Simulation summary

Within SevenNet-l3i5 (machine-learned potential), a neutral I-on-Cl antisite in H12CrN4Cl2I [C2/m] (40-atom cell, from the pure elements) (remark: doubtful: it relaxed to a cell whose proportions differ from the given one's by over 8%) is found to have an E_form of 1.13 eV.
PtSn4 (001) [Ccce] (6.4 Å thick layer) was studied in DFT-PBEsol, where its avg. NN distance rNN equals 2.642 Å, its film thickness (nucleus to nucleus) equals 5.051 Å and its minimum interatomic distance equals 2.617 Å.
Within DFT-PBEsol, V_Sn^{0} in Si3Ge2Sn [P3m1] (24-atom supercell) is found to have a mean outward relaxation of the nearest neighbours around the defect of -0.506 Å and a maximum atomic displacement in the host lattice of 0.648 Å.
Ga_Si (4-fold site) in Si2CGe [Pmn21] (1 out of 16) was studied in PBE+D3(BJ) (remark: doubtful: it includes the strain energy of another functional's geometry), where its substitution energy equals -0.47 eV.
Within DFT (LDA), Bi_Te (site 3 of 3) in MoTaSTe3 [P3m1] (16.7% Bi substitution) (remark: doubtful) is found to have a density of states within about 0.4 eV of the Fermi energy of 0.622 states/eV per atom.
Sc3AlN4 [Pm-3m] was studied in DFT-PBEsol, where its lattice parameter a equals 4.387 Å, its calculated density equals 4.284 g/cm^3, its avg. NN distance rNN equals 2.194 Å and its mean separation ⟨d⟩ between aluminum and its 6 closest neighbors equals 2.194 Å.
Within DFT-PBE, ScAlO3 (scandium orthoaluminate) [R3c] (remark: doubtful) is found to have a me* of 2.76 m_0.
The (101) surface of NaGaSe2 [I4/mcm] (7.4 Å film) was studied in optB88-vdW, where its E_vac − E_VBM equals 5.41 eV.
Se_As (site 3 of 3) in Ga2AsSb [P3m1] (1 out of 9) was studied in DFT (LDA) (remark: doubtful: it includes the strain energy of another functional's geometry), where its substitution energy equals 0.06 eV.
Within DFT-PBE, Ca3Zn3B2N6 [I4mm] is found to have a V/N of 13.0 Å³/atom.
Within HSE06@PBE, Zr_Hf in HfO2 (hafnium dioxide) [Pca21] (1 out of 8) is found to have a computed largest energy gap near the Fermi level of 6.175 eV and a computed occupied-unoccupied gap of 6.175 eV. Experiment gives undoped HfO2 (phase not stated) a band gap of 6.0 eV.
LaIrSi3 (100) [I4mm] (8.5 Å thick layer) was studied in DFT-PBE (remark: doubtful: it includes the strain energy of another functional's geometry), where its surface energy γ equals 1.19 J/m2.
AgInTe2 [P-4m2] was studied in r²SCANh, where its computed VBM–CBM gap equals 0.75 eV. In experiments on AgInTe2 (I-42d), the band gap is 0.96 eV.
A sheet of Hg2GeO4 [Fddd] (2 layers) was studied in PBE+D3(BJ), where its avg. NN distance rNN equals 1.858 Å, its vertical height h between the lowest and highest atoms equals 5.135 Å and its mean interlayer d-spacing equals 3.172 Å.
Within DFT-PBE, Hf_i^{0} in Hf2S3Se [P3m1] (24-atom supercell) is found to have a computed largest energy gap near the Fermi level of 0.462 eV and a computed occupied-unoccupied gap of 0.000 eV.
Within PET-OMAD-S (machine-learned potential), Li4BaN2 (110) [I41/amd] (4.1 Å thick layer) is found to have a surface energy γ of 1.17 J/m2.
Within DFT-PBEsol, Y2Bi3SbO8Br2 [I4mm] is found to have a harmonic average of the effective mass of holes over crystal directions of 0.998 m_0, a maximum phonon frequency at Γ (simulation cell) of 561.0 cm⁻¹ and an alloy formation enthalpy from the P4/mmm parent compounds YBi2O4Br and YSb2O4Br of -6.984 meV/atom.
Within DFT-PBEsol, FePt2Co [P4/mmm] is found to have a lattice parameter a of 3.776 Å and a lattice constant c of 3.702 Å.
The (001) surface of YInN2 [I41/amd] (7.0 Å film) was studied in LAK, where its E_vac − E_VBM equals 3.88 eV.
Within DFT (LDA), dhcp elemental silver (0001) (11.8 Å thick layer) is found to have a surface energy γ of 1.14 J/m2. In the lab, Ag (Fm-3m) shows a mean surface energy of 1.14 J/m².
Cd5SSe4 [R3m] was studied in DFT-PBE, where its V/N equals 29.0 Å³/atom.
Within DFT-PBE, a sheet of SiC is found to have an E_vac − E_VBM of 5.04 eV.
Within DFT-PBE, the (010) surface of TiSiN2O [Cc] (11.6 Å film) is found to have an E_vac − E_VBM of 5.24 eV.
Within RPBE, the (110) surface of HfSiO4 [F-43m] (11.7 Å film) is found to have an E_vac − E_VBM of 5.41 eV.